Formula & Space group & System & Method & Remark & Calculated band gap [eV] & experimental value \\
\hline
ScCd3AlO6 & R3m, rhombohedral & - & DD-r2SCANH & - & 2.80 & - \\
Zn3AsI3 & Pm, monoclinic & - & DD-r2SCANH & - & 3.04 & - \\
ordered Mg0.25Zn0.75Te & P3m1, trigonal & - & GW (G0W0@r2SCAN) & - & 2.57 & Mg0.25Zn0.75Te (alloy, F-43m): band gap 2.4 eV (UV-vis-NIR transmittance) \\
Ti3WPd2 & Cmmm, orthorhombic & at a pressure of 4.5 GPa & DFT-LDA & - & 0.00 & - \\
SnGe6Si & R3m & - & LAK & - & 0.27 & - \\
HfTi2InB & P4/mmm & - & DFT-LDA & - & 0.00 & - \\
HgBeZn2S2Se2 & P2, monoclinic & +3% [001]/[010] shear strain & evGW@r2SCAN & - & 2.42 & - \\
Mg2In2O5 & R3m, rhombohedral & +3% [0001] uniaxial strain, lateral dimensions fixed & HSE06 hybrid DFT & - & 2.86 & - \\
LaGaSe2 & Pmn21, orthorhombic & - & HISS & - & 2.41 & - \\
SrSnF6 & P312, trigonal & +3.6% [11-20]/[1-100] shear strain & r2SCANh & - & 7.68 & - \\
Li2SrSnTe2Se2 & Fmm2, orthorhombic & - & DD-PBE0 & - & 2.09 & - \\
cubic strontium fluoride & - & fluorite (C1) input geometry & GGA-PBEsol & - & 6.84 & - \\
TaRuCu4 & F-43m, cubic & - & HSE06 hybrid DFT & - & 0.00 & - \\
PtNi2Si & I4/mcm & - & HSE06 hybrid DFT & - & 0.00 & - \\
TaNb5S6 & P-31m, trigonal & (0001) in-plane biaxial strain of +3% & HSE06 hybrid DFT & - & 0.00 & - \\
ZrIrSb & F-43m & -1.2% biaxial strain in the (001) plane & HSE03 & - & 1.86 & unstrained ZrIrSb (F-43m): optical gap 1.9 eV (diffuse reflectance) \\
Hf2PdNi3Al2 & P-4m2, tetragonal & - & HSE06 hybrid DFT & - & 0.00 & - \\
CSi9 & R3m, rhombohedral & - & GFN1-xTB (tight binding) & doubtful: the gap is so narrow that the bands may be crossed or inverted & 0.13 & - \\
InAl2N3 & I-4m2, tetragonal & (001) in-plane biaxial strain of -0.5% & revPBE0 & - & 3.68 & - \\
YAlCO & R-3m, rhombohedral & - & HSEsol & - & 1.26 & - \\
Sc6InN7 & I4/mmm, tetragonal & - & HSE06 hybrid DFT & - & 1.09 & - \\
CuZn2Ga & Pmm2, orthorhombic & - & r2SCAN meta-GGA & - & 0.00 & - \\
Ba3SiS4O & R3m, rhombohedral & using the Ba3GeS4O cell parameters & HSE06 hybrid DFT & - & 3.94 & - \\
ordered Ga0.5Al0.5P0.25As0.75 & Fmm2, orthorhombic & (001) in-plane biaxial strain of -0.75% & B1WC & - & 2.04 & - \\
YCu2GeP & I4mm & - & HSE06 hybrid DFT & - & 0.00 & - \\
Sc2TiRh3 & Cmmm, orthorhombic & - & rev-vdW-DF2 & - & 0.00 & - \\
Al3BN2P2 & P3m1, trigonal & - & HSE06 hybrid DFT & - & 0.00 & - \\
InSnF5 & Immm, orthorhombic & - & r2SCAN meta-GGA & doubtful: two programs disagree under PBEsol & 2.47 & - \\
Sn4AsI3Br2 & C2/m, monoclinic & - & r2SCAN meta-GGA & - & 0.55 & - \\
V2W2O11 & R-3m, rhombohedral & using the Ta2W2O11 cell parameters & HSE06+D3 & - & 1.70 & - \\
lanthanum oxyselenide & I4/mmm, tetragonal & (001) in-plane biaxial strain of -0.5% & HSE06 hybrid DFT & - & 3.50 & - \\
zinc-blende AlP & F-43m & +4.5% shear strain between [110] and [001] & WC & - & 1.23 & unstrained AlP (F-43m): band gap 2.5 eV (300 K) \\